At the PET-OMAD-S+D3(BJ) (machine-learned potential) level, MoS<sub>3</sub>Se<sub>3</sub>W<sub>2</sub> (space group Cm) shows a lowest Γ-point phonon frequency excluding acoustic modes (imaginary reported as negative) of 101.0 cm^-1.
At the r²SCAN level, SeTi<sub>2</sub> (space group P6<sub>3</sub>/mmc) shows a density of states within about 0.2 eV of the Fermi energy of 0.659 states/eV per atom.
At the vdW-DF2 level, Ca2HgCuP2 (space group P-6m2) (remark: doubtful: it relaxed to a cell whose proportions differ from the given one's by over 8%) shows a mean atomic volume of 23 Å^3/atom.
At the WC level, Al<sub>2</sub>Ni (space group Pnnm) (using the NiSi<sub>2</sub> cell parameters) shows a density of states within about 0.4 eV of the Fermi energy of 0.488 states/eV per atom.
According to r²SCAN+D3(BJ), TeI3 (space group Cm) has a mean atomic volume of 43 Å^3/atom.
According to PBEsol, Hg<sub>2</sub>Mg<sub>2</sub>NiRh (space group C2) has a density of states within about 0.4 eV of the Fermi energy of 0.437 states/eV per atom, a maximum zone-centre phonon frequency ω<sub>max</sub> of the modelled cell of 321.2 cm^-1 and an alloy formation enthalpy from the I422 parent compounds Mg<sub>4</sub>RhNi and Hg<sub>4</sub>RhNi of -72.00 meV atom⁻¹.
According to r²SCAN, Al<sub>4</sub>P<sub>4</sub>SZn (space group R3m) has a direction-averaged hole mass m<sub>h</sub> (harmonic mean) of 0.467 m₀.
At the r²SCAN+D3(BJ)-ATM level, Na3AgCl3Br (space group Pm-3m) shows an electron effective mass m* of 0.35 m₀.
According to PET-OMat-S (machine-learned potential), MgPb<sub>2</sub>S<sub>3</sub> (space group P-3m1) has a Voigt–Reuss–Hill shear modulus of 29.53 GPa, a Young's modulus (Voigt–Reuss–Hill average) of 75.59 GPa, a C<sub>11</sub> of 83.82 GPa, a C<sub>12</sub> of 36.08 GPa, a C<sub>13</sub> of 44.19 GPa and a C<sub>33</sub> of 103.8 GPa.
At the LDA level, Se<sub>7</sub>Si<sub>2</sub>Y<sub>2</sub> (space group C2/m) (remark: doubtful: the gap is so narrow that the bands may be inverted) shows a direction-averaged hole mass m<sub>h</sub> (harmonic mean) of 0.386 m₀.
According to DSH, beta-gallium monoselenide (space group P6<sub>3</sub>/mmc) has a theoretical min. direct gap of 2.252 eV. Measurements on it find a smallest direct gap of 1.97 eV (powder, diffuse reflectance).
At the HSE06 level, AgLaO<sub>2</sub> (space group R-3m) (remark: without LO-TO splitting) shows a highest phonon wavenumber at q = 0 (without LO–TO splitting) of 573 cm^-1.
According to PBEsol+D3, aluminium arsenide (space group P4<sub>2</sub>/mnm) has a theoretical min. direct gap of 1.493 eV. In the lab, AlAs (zincblende, F-43m) shows a smallest direct gap of 3.03 eV (300 K, excitonic gap, photoluminescence).
At the HSE06 level, ordered K<sub>0.5</sub>Na<sub>0.5</sub>LiS (space group P4mm) shows a ΔE<sub>f</sub> of -1.3 eV atom⁻¹.
At the vdW-DF-cx level, FHO (space group P2<sub>1</sub>2<sub>1</sub>2<sub>1</sub>) (at a pressure of 4 GPa) (remark: without LO-TO splitting) shows a highest phonon wavenumber at q = 0 (without LO–TO splitting) of 2886 cm^-1.
At the vdW-DF3-opt2 level, seleninyl difluoride (space group P2<sub>1</sub>/m) shows a mean atomic volume of 16 Å^3/atom. Experimentally, SeOF2 (Pca21) has a volume of 16.44 Å³/atom (diffraction).
According to PBEsol, Al<sub>4</sub>AuPd<sub>2</sub> (space group Cmmm) has a ΔE<sub>f</sub> of -0.6 eV atom⁻¹.
According to HSEsol, CuIrNbRu (space group Pmmm) has a density of states within about 0.2 eV of the Fermi energy of 0.643 states/eV per atom, a mean Fermi velocity ⟨v<sub>F</sub>⟩ of 3.863 10⁵ m/s, a Voigt–Reuss–Hill shear modulus of 118.3 GPa, a Young's modulus (Voigt–Reuss–Hill average) of 312.1 GPa, a Poisson's ratio (Voigt–Reuss–Hill average) of 0.319 and a polycrystalline P-wave velocity of 5.717 km s⁻¹.
According to vdW-DF2, BiRbS<sub>2</sub> (space group R-3m) has a mean atomic volume of 32 Å^3/atom.
According to PBEsol, HfN<sub>4</sub>NbV<sub>2</sub> (space group P3m1) has a theoretical E<sub>g</sub> of 0.0 eV.
At the HSE06 level, Au<sub>5</sub>Pt<sub>3</sub> (space group P4/mmm) shows a lowest Γ-point phonon frequency excluding acoustic modes (imaginary reported as negative) of 29.84 cm^-1.
At the PBE0-1/3 level, Mg<sub>2</sub>N<sub>2</sub>Zn (space group I4/mmm) (ε_[100] = +2%, uniaxial) shows a theoretical E<sub>g</sub> of 2.5 eV.
At the HSE06 level, CNRuTi (space group I-4m2) (remark: doubtful: it includes the strain energy of another functional's geometry) shows a ΔE<sub>f</sub> of -0.3 eV atom⁻¹.
At the r²SCAN+SOC level, Nb2GaP (space group R-3m) shows a ΔE<sub>f</sub> of -0.5 eV atom⁻¹.